Ta₃Co₅ [Cmmm, orthorhombic], under uniaxial strain of -1.2% in the [010] direction by PET-OMat-S (machine-learned potential) → volume 13.2 Å³ per atom
stannite copper zinc silicon sulfide [I4̄2m, tetragonal], ε_biax = +0.8% in the (110) plane by PET-OMat-S (machine-learned potential) → volume 18.5 Å³ per atom [expt.: unstrained Cu2ZnSiS4 (Pmn21): volume 18.26 Å³/atom (296 K, diffraction)]
Y₄Ir₃Au [P4/mmm, tetragonal], under uniaxial strain of +2% in the [100] direction by MACE-MPA-0 (machine-learned potential) → volume 21.2 Å³ per atom
Pb₂SnZnTe₄ [P4/mmm, tetragonal], pressurized to 4 GPa by PET-OMat-S (machine-learned potential) → volume 29.8 Å³ per atom
CrNi₂Sn [Pm3̄m, cubic] by MACE-MPA-0 (machine-learned potential) (remark: not the ground state) → volume 14.1 Å³ per atom
V₃Cu [Cmmm, orthorhombic] by r2SCAN+rVV10 → volume 12.7 Å³ per atom
sulfur [C2/c, monoclinic], pressurized to 1.5 GPa by DFT (LDA) → volume 20.2 Å³ per atom [expt.: S (C2/c) at ambient pressure: volume 25.31 Å³/atom (163 K, diffraction)]
BeCu₂ZrS₄ [P1, triclinic] by DFT-HSE06 → volume 17.7 Å³ per atom
Sr4MgTe5 [I4/mmm] by DFT-PBEsol → volume 34.4 Å³ per atom
Ca2Au4Zn3Ga [P-4m2], -1.5% uniaxial strain along [110] by DFT-PBEsol → volume 19.5 Å³ per atom
SrMnZnAs [P4/nmm, tetragonal] by DFT-PBEsol → volume 20.7 Å³ per atom
Ti₂PBi [P6₃/mmc, hexagonal] by vdW-DF2 → volume 20.5 Å³ per atom